DFT results

## L10 PtCd
r²SCAN results
G-modulus: 53 GPa
elastic modulus: 144 GPa

## Ru2Al2Si [I4mm], (001) surface plane
learned potential, on a structure that it relaxed and DFT didn't results
CO adsorption energy E_ads by machine-learned force field (MLFF-optimised geometry, not re-optimised with DFT): -0.90 eV

## Ti2CuSb3 [P-4m2]
r²SCAN results
bulk modulus: 101 GPa

## Ca2CrTiO6 [P21/c]
r2SCAN+U results
largest atomic magnetic moment: 1.68 Bohr magnetons
volume magnetization μ0M: 0.22 T
magnetic energy difference ΔE = E_other − EFM (lowest-energy other order): 7 meV per magnetic atom

## Ta10Ir2Ga3 [Pnnm]
r²SCAN results
total magnetic moment per atom: 0.00 μB/atom

## KTh2(PO4)3 [P213]
r²SCAN results
heat of formation: -3.07 eV/atom

## Na2AgSbO4 [P2/c]
PBEsol results
volumetric mass density: 5.42 g/cm^3
ΔE vs. competing phases: 18 meV/atom

## Cs5AuI4 [C2/m]
r2SCAN+rVV10 results
heat of formation: -1.49 eV/atom

## SnGe2Si [I-42d], (112) surface
r²SCAN results
remark: may be polar
γ_surf: 1.07 J/m²

## pseudowollastonite-type BaGeO3
HSE06 results
total magnetic moment per atom: 0.00 μB/atom

## HgIn2Se4 [Fd-3m]
HSE06 results
calculated smallest valence-to-conduction band separation at the same k-point: 0.64 eV
bandgap calculated with spin–orbit coupling (SOC): 0.34 eV
measured: HgIn2Se4 (I-4): band gap = 1.45 eV; HgIn2Se4 (I-4): band gap = 1.58 eV (experimental column of Table 2)

## MgSnP2 [I-42d], (100) surface plane
r²SCAN results
γ_surf: 0.86 J/m²

## Li7BiS2 [C2/m], (11-2) surface plane
r²SCAN results
γ_surf: 0.35 J/m²

## BaSn(BO3)2 [R-3], (10-14) surface plane
r²SCAN results
γ_surf: 0.76 J/m²

## KAlSi4Te10 [I-4]
r²SCAN results
heat of formation: -0.29 eV/atom

## ZnAl4 [R-3m]
r²SCAN results
total magnetic moment per atom: 0.00 μB/atom

## ZnNiMnO4 [Imma]
r2SCAN+U results
heat of formation: -1.69 eV/atom

## In2Si2O7 [P21/c]
r2SCANh results
calculated smallest valence-to-conduction band separation at the same k-point: 4.60 eV
volumetric mass density: 5.10 g/cm^3
ΔE vs. competing phases: -25 meV/atom
measured: In2Si2O7 (C2/m): density = 5112 kg/m³

## Ni5Al4Si4 [P-43m], neutral missing nickel atom, Ni-rich growth conditions
r²SCAN results
E_f: 0.38 eV

## LiV3N4 [P63/mmc]
r²SCAN results
volumetric mass density: 5.21 g/cm^3
ΔE vs. competing phases: 100 meV/atom
cohesive energy of the solid: 5.44 eV/atom
density of states at the Fermi level: 0.34 per eV per atom

## CuMg2AlTe4 [I-4], hydrogen interstitial
r2SCAN+rVV10, against HSE06's band edges results
position of the defect's donor level below E_CBM: 1.59 eV
acceptor level above the VBM: 0.97 eV
energy separation between the deepest defect level and the nearest band edge: 0.97 eV
ΔE_form(H_i, q = +1) at the VBM: 0.89 eV

## CsPt2Si2 [I4/mmm], (001) surface plane
r²SCAN results
γ_surf: 0.32 J/m²

## Nb6I13F [C2221], (010) surface plane
r2SCAN+rVV10 results
γ_surf: 0.13 J/m²

## NiMoN2 [P63/mmc]
r²SCAN results
heat of formation: -0.33 eV/atom

## MoCd7As15Se [P1]
r2SCAN+rVV10 results
mean atomic volume: 24.7 Å³/atom

## Fe2PN3 [Cmc21]
r²SCAN results
mean atomic volume: 10.4 Å³/atom

## MgSi2B12 [Pbcm]
r²SCAN results
heat of formation: -0.08 eV/atom

## Mg4S5Cl6 [P-1]
HSE06 results
calculated band gap: 3.74 eV

## Sr3Bi2Se6 [R-3m]
r2SCAN+rVV10 results
volumetric mass density: 5.84 g/cm^3
ΔE vs. competing phases: 31 meV/atom
cohesive energy of the solid: 3.93 eV/atom

## LiZn5Ti12O30 [Cm], (010) surface plane
r²SCAN results
ionization potential: 6.93 eV

## La8Pd9Se12 [I-42d], (211) surface plane
r²SCAN results
remark: may be polar
γ_surf: 0.72 J/m²

## SrO [P63/mmc], (11-28) surface
r²SCAN results
remark: on (11−28), C next to Sr, H to O
r2SCAN dissociative adsorption energy of CH4 (adjacent fragments): -0.02 eV